Simulation summary

Formula & Symmetry & Case & Theory & Remark & Result & expt. \\
\hline
CaScAu & P$\bar{6}$2m & - & PBEsol & - & density of states within about 0.2 eV of the Fermi level 1.088 states/eV per atom & - \\
Zr4NiGaN2 & P-6m2 & +1.5% biaxial strain in the (0001) plane & LDA & - & density of states within about 0.2 eV of the Fermi level 0.684 states/eV per atom & - \\
NiCuAl4 & P3m1 & - & PET-OMat-S (machine-learned potential) & - & lowest optical phonon at the zone centre (negative if imaginary) 63.80 cm⁻¹ & - \\
K$_{2}$SiBr$_{6}$ & I4/m & - & PBEsol & - & bulk modulus 14 GPa & - \\
Ga2AlN3 & P3m1 & -1% biaxial strain in the (0001) plane & evGW0@r2SCAN & - & computed band gap 4.26 eV & Ga2AlN3 (alloy, P63mc): band gap = 4.09 eV (film, photoluminescence peak) \\
HfZr$_{3}$NbN$_{5}$ & Imm2 & [001]–[010] shear strain: +6.75% & r2SCAN & - & mean distance to the nearest neighbour 2.250 Å; shortest distance from Zr to its first shell of neighbours 2.263 Å; longest distance from Zr to its first shell of neighbours 2.318 Å & - \\
Ba6SnO8 & Fm-3m & - & rigid-ion Morse (force field) & - & bulk modulus 58 GPa & - \\
Ga$_{2}$In$_{4}$As$_{3}$Sb$_{3}$ & P3m1 & - & PBEsol+D3 & doubtful: it includes the strain energy of another functional's geometry & energy of formation -0.09 eV/atom & - \\
Cr$_{3}$IrN & Pm$\bar{3}$m & - & RPA@r2SCAN & doubtful: it includes the strain energy of another functional's geometry & energy of formation -0.32 eV/atom & - \\
Ca$_{6}$SnSiO$_{2}$ & P4/mmm & (110) biaxial strain, ε = +1.2% & SevenNet-l3i5 (machine-learned potential) & - & volume 22.2 Å³/atom & - \\
Ba2AgSbO6 & I4/m & - & r2SCAN & - & volume 14.6 Å³/atom & - \\
C$_{18}$H$_{12}$N$_{2}$Se$_{2}$ & P$\bar{1}$ & - & PBEsol+D3(BJ) & doubtful: the result may owe much to the strain of another method's geometry & computed band gap 0.00 eV & - \\
Mg$_{2}$Pb$_{3}$Se$_{3}$S$_{2}$ & Imm2 & -0.75% [100] uniaxial strain & r2SCAN & - & hole mass (harmonic mean over directions) 0.305 m_e; energy relative to the unstrained cell 0.360 meV/atom; uniaxial stress, positive in tension -0.595 GPa & - \\
FeTi2Si2 & P4/mbm & on the lattice of FeTi2Ge2 & WC & - & density of states within about 0.2 eV of the Fermi level 0.629 states/eV per atom; spin polarisation near the Fermi level -3.32 %; largest spin moment on one atom 1.228 μB & - \\
IrRh$_{2}$Co$_{2}$Cu$_{3}$ & Fmmm & - & PBEsol & doubtful & net moment 0.59 μB/atom & - \\
ZrTi$_{5}$S$_{8}$ & Cmmm & - & GFN1-xTB (tight binding) & - & volume 17.3 Å³/atom & - \\